Simulation summary

According to EAM (force field), CuMo₂Ti₃ [P4/mmm, No. 123] has an elastic stiffness c44 of 87.25 GPa, a Voigt-Reuss-Hill Poisson ratio ν_VRH of 0.300, a polycrystalline longitudinal sound velocity of 5.844 km/s, a polycrystalline transverse sound velocity of 3.121 km/s and a θD^el of 412.0 K.
At the r2SCAN level, FeTi₅ [P4/mmm, No. 123] shows a volume per atom of 16 Å3/atom.
According to SevenNet-l3i5 (machine-learned potential), BeMg₃S₂Te₂ [Cm, No. 8] has a volume per atom of 25 Å3/atom.
According to r2SCAN, Bi₂MgZnZr₂ [Imma, No. 74] has an average distance d_avg from Zn to the 9 nearest atoms of 3.046 Å.
At the PET-MAD-S 1.6 (machine-learned potential) level, AlAs₆In₆Sb [R3m, No. 160] (external pressure of 2 GPa) shows a softest optical mode frequency at q = 0 (negative if unstable) of 23.10 cm^-1.
At the PBEsol level, F₄LuS₄Sc₃ [I4mm, No. 107] shows a calculated band gap of 0.6 eV.
At the LC-ωPBE level, BiCa₂IO₆ [R3, No. 146] (remark: without LO-TO splitting) shows a highest phonon wavenumber at q = 0 (without LO–TO splitting) of 793 cm^-1.
At the PET-OMAD-S (machine-learned potential) level, N₅Nb₂Ta₂Ti [P3m1, No. 156] shows a polycrystalline shear modulus in the Voigt-Reuss-Hill approximation of 184.7 GPa, a VRH Young's modulus of 458.1 GPa, an elastic stiffness c11 of 529.0 GPa, an elastic stiffness c12 of 162.6 GPa, an elastic stiffness c13 of 148.6 GPa and an elastic stiffness c33 of 680.0 GPa.
According to r2SCAN, disodium peroxide [P6̄2m, No. 189] has a calculated minimum direct energy gap of 2.940 eV.
At the HSE12s level, B₂Ir₂Y [Fddd, No. 70] shows a D(E) averaged from about 0.2 eV below to about 0.2 eV above EF of 0.348 states/eV per atom.
According to HISS, monoclinic copper germanium sulphide [Cc, No. 9] has a calculated minimum direct energy gap of 2.017 eV. Experiment gives Cu2GeS3 (Cc) a band gap of 1.59 eV (exciton photoluminescence).
At the r2SCAN level, MgO₆Zn₅ [P3̄m1, No. 164] (uniaxial strain ∥ [0001]: -0.5%) shows an a-axis length of 3.016 Å, a c of 14.66 Å, a density ρ of 6.430 g/cm³, a ⟨dNN⟩ of 2.123 Å, a d_min(O–first shell) of 2.102 Å and a distance from oxygen to the furthest atom in its first coordination sphere of 2.139 Å.
According to HSE06, Pt₂ScSi₂ [I4/mmm, No. 139] has a D(E) averaged from about 0.2 eV below to about 0.2 eV above EF of 0.368 states/eV per atom.
According to HISS+SOC, AlRuW [P3₁12, No. 151] (in the WCuAl lattice) has a D(E) averaged from about 0.2 eV below to about 0.2 eV above EF of 0.451 states/eV per atom.
At the PET-OMAD-S (machine-learned potential) level, BKS₄Si [I4̄, No. 82] (remark: without LO-TO splitting) shows a highest phonon wavenumber at q = 0 (without LO–TO splitting) of 605 cm^-1.
According to r2SCAN, Cd₆S₅Se [C222, No. 21] has an electron effective mass m* of 0.14 m_0.
At the HSE06 level, Ba₂LiO₆Ti [Fm3̄m, No. 225] (remark: doubtful: it includes the strain energy of another functional's geometry) shows a formation energy per atom of -2.1 eV atom⁻¹.
According to r2SCAN, TaMo6 [R-3m] has a softest optical mode frequency at q = 0 (negative if unstable) of 158.0 cm^-1.
According to mTASK, MgZn4Se5 [I-4] has a directional harmonic mean hole mass ⟨1/mh*⟩⁻¹ of 0.405 m_0.
At the r2SCAN level, Ag₃Br₄Cu [P4̄3m, No. 215] shows a directional harmonic mean hole mass ⟨1/mh*⟩⁻¹ of 0.828 m_0 and an excess enthalpy over a mechanical mixture of F4̄3m CuBr and F4̄3m AgBr of 2.105 meV atom⁻¹.
According to MEAM (force field), L12 Pd₃Ti (-0.75% (111) biaxial strain) has a volume per atom of 15 Å3/atom. In experiments on unstrained Pd3Ti (Pm-3m), the volume is 13.94 Å³/atom (diffraction).
At the GFN1-xTB (tight binding) level, Ge₃Si₃Sn₂ [Pm, No. 6] (uniaxial strain ∥ [001]: +1%) shows a volume per atom of 25 Å3/atom.
According to HSE06, 8H-ZnS [P63mc] has an a-axis length of 3.836 Å, a c of 25.07 Å, a density ρ of 4.052 g/cm³, a ⟨dNN⟩ of 2.349 Å, a d_min(S–first shell) of 2.348 Å and a distance from sulfur to the furthest atom in its first coordination sphere of 2.353 Å. As measured, it has a = 3.82, c = 24.96 Å (8H). As measured, ZnS (phase not stated) has a density of 4.079 g/cm³ (300 K).
According to TASK, Pb6S2TeSe3 [Amm2] has a directional harmonic mean hole mass ⟨1/mh*⟩⁻¹ of 0.207 m_0.
According to PBEsol+SOC, L1₂-ordered AgPt₃ (+2.4% (001) biaxial strain) has a D(E) averaged from about 0.2 eV below to about 0.2 eV above EF of 1.010 states/eV per atom and a Fermi-surface average of vF of 3.473 10⁵ m/s.
According to PBEsol, As₂Ca₂CdMgSb₂Sr₂ [Cm, No. 8] has a bulk elastic modulus of 41 GPa.
At the PBEsol level, C₄SiTiW₂ [P3m1, No. 156] shows a softest optical mode frequency at q = 0 (negative if unstable) of 62.63 cm^-1.
At the r2SCAN+D4 level, cadmium gallium oxide [P4̄2m, No. 111] (+2.4% (001) biaxial strain) (remark: without LO-TO splitting) shows a highest phonon wavenumber at q = 0 (without LO–TO splitting) of 681 cm^-1.
At the EAM (force field) level, L12-ordered Fe₃Pt shows a volume per atom of 12 Å3/atom. Measurements on it find a volume of 12.97 Å³/atom (diffraction).
At the HISS level, Sr2Au3Ge [R-3m] (-0.75% biaxial strain in the (0001) plane) (remark: without LO-TO splitting) shows a highest phonon wavenumber at q = 0 (without LO–TO splitting) of 150 cm^-1.
According to HSE06+D3(BJ), Zr2SiAsTe2 [P-4m2] (+2.25% biaxial strain in the (001) plane) (remark: doubtful: it relaxed to a cell whose proportions differ from the given one's by over 8%) has a softest optical mode frequency at q = 0 (negative if unstable) of 107.6 cm^-1.
According to LDA, PSrY₂ [R3̄m, No. 166] has a D(E) averaged from about 0.2 eV below to about 0.2 eV above EF of 1.070 states/eV per atom and a Fermi-surface average of vF of 2.308 10⁵ m/s.